DFT results

| compound | space group | case | theory | remark | result | experiment |
|---|---|---|---|---|---|---|
| InGaAl2O6 | Cm | - | PBEsol | - | mean atomic volume 10.9 Å³ per atom | - |
| BaTiO₃ | Pm3̄m, no. 221 | on the lattice of SrTiO3 | PET-OMAD-S+D3(BJ) (machine-learned potential) | without LO-TO splitting | highest Γ-point phonon frequency 523 cm^-1 | unstrained BaTiO3 (P4mm): highest zone-centre phonon 515 cm⁻¹ (single crystal, Raman) |
| CsKCl₂ | Cmcm, no. 63 | on the lattice of CsAgCl2 | SCAN | - | conduction-band effective mass 0.78 m₀ | - |
| Cr6RuIrN2 | P4/mmm | - | MACE-MPA-0 (machine-learned potential) | - | Voigt–Reuss–Hill shear modulus 109.2 GPa; polycrystalline Young's modulus (Hill) 285.0 GPa; C11 432.0 GPa; C12 150.4 GPa; C13 149.0 GPa; C33 431.9 GPa | - |
| YLuSi₂O₇ | C2/m, no. 12 | - | PBE | - | conduction-band effective mass 0.49 m₀ | - |
| Ba₂Fe₄S₃Se₃ | Amm2, no. 38 | +4.5% shear strain between [010] and [001] | optB88-vdW | doubtful | mean density of states in a window of roughly ±0.4 eV centred on E_F 0.661 states/eV per atom | - |
| CaNi₄O₈ | R3̄m, no. 166 | - | PBEsol | - | net magnetic moment μ 0.14 Bohr magnetons per atom | - |
| ReO3-type AlF₃ | - | +2% biaxial strain in the (001) plane | PET-MAD-S 1.6 (machine-learned potential) | - | mean atomic volume 12.1 Å³ per atom | unstrained AlF3 (R-3c): volume 10.90 Å³/atom (diffraction) |
| MnSe | R3̄m, no. 166 | at 2 GPa | PBE | - | theoretical VBM–CBM gap 0.50 eV | MnSe (NaCl type, Fm-3m) at ambient pressure: band gap 2.5 eV |
| Ni₃Sn₄ | C2/m, no. 12 | +0.5% biaxial strain in the (001) plane | PBEsol | - | mean density of states in a window of roughly ±0.2 eV centred on E_F 0.414 states/eV per atom; E_strain 0.490 meV/atom; ⟨σ_∥⟩ (tension positive) 0.924 GPa | - |
| rutile NiF₂ | - | - | r2SCANh | - | theoretical VBM–CBM gap 5.01 eV | band gap 9.0 eV |
| tetragonal Mo₅Si₃ | - | +0.5% biaxial strain in the (001) plane | MACE-MPA-0 (machine-learned potential) | - | mean atomic volume 14.3 Å³ per atom | unstrained Mo5Si3 (I4/mcm): volume 14.17 Å³/atom (diffraction) |
| BiInSe₃ | - | 2D form | MACE-MPA-0 (machine-learned potential) | without LO-TO splitting | highest Γ-point phonon frequency 217 cm^-1 | - |
| Hg₃Zn | I4/mmm, no. 139 | - | PBE | - | mean density of states in a window of roughly ±0.2 eV centred on E_F 0.312 states/eV per atom | - |
| TaSe2 | - | sheet, +1% uniaxial strain in its plane, at right angles to a shortest lattice vector | PW91 | - | theoretical VBM–CBM gap 0.00 eV | - |
| B20 MnSi | - | +2% uniaxial strain along [110] | PBEsol | - | mean density of states in a window of roughly ±0.2 eV centred on E_F 0.671 states/eV per atom; spin polarization near E_F -47.26 %; maximum spin magnetic moment on a single atom 1.057 μB | unstrained MnSi (B20, P213): ordered moment 0.4 μB (for Mn, approximate, low-temperature helical phase) |
| Sr₃MgPtO₆ | R3̄c, no. 167 | -0.8% uniaxial strain along [1-100] | HSE06@PBE | - | theoretical VBM–CBM gap 4.59 eV | - |
| Au4V2O7 | P-3m1 | - | PET-MAD-S 1.6 (machine-learned potential) | without LO-TO splitting | highest Γ-point phonon frequency 939 cm^-1 | - |
| MnFeAgGe | F4̄3m, no. 216 | - | AM05 | - | ΔH_f 0.26 eV atom⁻¹ | - |
| BaSrMgTeO₆ | F4̄3m, no. 216 | - | r2SCAN | - | mean atomic volume 13.0 Å³ per atom | - |
| Ta₃SbO₁₀ | Pmm2, no. 25 | - | r2SCAN+D3(BJ) | - | conduction-band effective mass 0.58 m₀ | - |
| NbMoPt6 | P-6m2 | - | SevenNet-0 (machine-learned potential) | without LO-TO splitting | highest Γ-point phonon frequency 139 cm^-1 | - |
| TiZrSe₂Te₂ | Pm, no. 6 | on the lattice of TiPtSe2Te2 | optB88-vdW | doubtful | mean density of states in a window of roughly ±0.2 eV centred on E_F 0.306 states/eV per atom | - |
| Fe3WO6 | P-1 | - | PBE+U | - | unit-cell parameter a 6.198 Å; b lattice parameter 6.214 Å; unit-cell parameter c 6.218 Å | - |
| Fe₂AlF₉ | P3̄m1, no. 164 | - | PBE+U | - | mean atomic volume 13.8 Å³ per atom | - |
| cadmoselite (CdSe) | - | - | r2SCAN | - | bulk modulus B 52 GPa | bulk modulus 53 GPa (wurtzite) |
| B3 AlSb | - | -1% uniaxial strain along [111] | GW (G0W0 from PBE) | - | theoretical minimum vertical band gap 2.254 eV | unstrained AlSb (F-43m): smallest direct gap 2.22 eV |
| Pb₂ZrHfO₆ | P4mm, no. 99 | - | MACE-MPA-0 (machine-learned potential) | without LO-TO splitting | highest Γ-point phonon frequency 726 cm^-1 | - |
| NiPd | R-3m | - | PBE | - | mean atomic volume 13.4 Å³ per atom | - |
| HfZrO₄ | C2/m, no. 12 | - | PET-OMat-S (machine-learned potential) | without LO-TO splitting | highest Γ-point phonon frequency 753 cm^-1 | - |
| CsAgPb2Br6 | P4/mmm | - | PBE+D3 | doubtful: it includes the strain energy of another functional's geometry | ΔH_f -0.99 eV atom⁻¹ | - |
| Ca₂BiTaO₆ | P2₁/c, no. 14 | - | SevenNet-l3i5 (machine-learned potential) | - | Voigt–Reuss–Hill shear modulus 53.48 GPa; polycrystalline Young's modulus (Hill) 137.3 GPa; ν (Hill average) 0.284; longitudinal wave speed c_L in a polycrystal 5.178 km s⁻¹; polycrystalline transverse sound velocity 2.844 km s⁻¹; elastic Debye temperature θ_D 389.6 K | - |